Within hybrid DFT (HSE06), ordered NaCd0.5Zn0.5F3 (No. 225) is found to have a ΔHf of -2.47 eV atom⁻¹.
Within hybrid DFT (HSE06), V2WRh (No. 123) is found to have a B0 of 260 GPa.
ordered Zr0.5Ti1.5Ta (No. 123) was studied in revTPSS, where its DOS within ~0.2 eV of EF equals 1.681 states/eV per atom.
InGa3Al2Sb6 (No. 25) was studied in DFT (r2SCAN), where its calculated density equals 5.095 g/cm³, its avg. NN distance rNN equals 2.678 Å, its lattice parameter a equals 4.400 Å, its unit-cell parameter b equals 13.21 Å, its cell length c equals 6.217 Å and its average nearest-neighbor distance at the 4-coordinate Sb site equals 2.695 Å.
Zn3GaAlS6 (No. 160) was studied in DFT-PBEsol, where its min. optical phonon freq. at Γ (imag. as negative) equals 40.18 cm-1.
Within DFT-PBEsol, B20 RuGe (ε_[001] = -1%, uniaxial) is found to have a min. optical phonon freq. at Γ (imag. as negative) of 116.5 cm-1.
Within SCAN, Cu2As (No. 225) is found to have a V/N of 14.9 A^3/atom. As measured, Cu2As (P4/nmm) has a volume of 14.21 Å³/atom (diffraction).
Within hybrid DFT (HSE06), NbWV4 (No. 216) is found to have a DOS within ~0.2 eV of EF of 0.209 states/eV per atom, a Hill shear modulus of 91.25 GPa, an E_VRH of 243.2 GPa, an elastic constant C11 of 361.6 GPa, an elastic constant C12 of 181.6 GPa and an elastic constant C44 of 92.12 GPa.